First-principles data

- BaPbTi2O6 (#107): HSE06 theoretical electronic band gap 3.18 eV
- SnO2 (#152): HSE06+D3(BJ) theoretical electronic band gap 3.42 eV; vs measured: SnO2 (rutile, P42/mnm): band gap = 3.59 eV (direct forbidden)
- PdPtGeSi (100) surface (#31), 7.1 Å film: rev-vdW-DF2 theoretical electronic band gap 0.00 eV
- β-quartz SiO2: r2SCAN theoretical electronic band gap 6.14 eV; vs measured: SiO2 (phase not stated): band gap = 9.0 eV (indirect)
- Cs2S3 (100) surface (#36), 11.4 Å film: r2SCAN theoretical electronic band gap 1.80 eV
- ordered PbSi1.5Ge2.5 (#5): r2SCAN theoretical electronic band gap 0.19 eV
- MnAu2 (I4/mmm), (001) surface, 13.0 Å film: LDA theoretical electronic band gap 0.00 eV
- hexagonal CdTe (10-10) surface, 11.9 Å film: RPBE+D3 theoretical electronic band gap 1.39 eV; vs measured: CdTe (wurtzite, P63mc): band gap = 1.53 eV (nanostructure, micro-photoluminescence)
- ordered SnS0.5Se0.5 (#26), 2D sheet, 3 layers: rev-vdW-DF2 theoretical electronic band gap 0.73 eV
- CdAu3P6 (C2): PBEsol theoretical electronic band gap 0.00 eV
- CoPt3Ni2 (P4/mmm), (110) surface, 5.7 Å film: PBEsol theoretical electronic band gap 0.00 eV
- TiSnS4 (110) surface (#74), 10.0 Å film: HSE06 theoretical electronic band gap 1.69 eV
- BN (#187), 2D sheet, 5 layers: non-SCC DFTB+LJ (tight binding) theoretical electronic band gap 3.95 eV; vs measured: BN (P-6m2): optical gap = 6.1 eV (film, 1 layer, 10 K, deep-UV reflectance and photoluminescence)
- MgZrRuGa (#216): PBEsol theoretical electronic band gap 0.00 eV
- RhTe2 (#205): PBEsol theoretical electronic band gap 0.00 eV; vs measured: band gap = 0 eV (a metal, no gap)
- orthorhombic MgGeN2 (Pna21), (100) surface, 11.0 Å film: r2SCAN+D3(BJ)-ATM theoretical electronic band gap 1.76 eV; vs measured: MgGeN2 (Pna21): band gap = 4.28 eV (film, optical transmittance)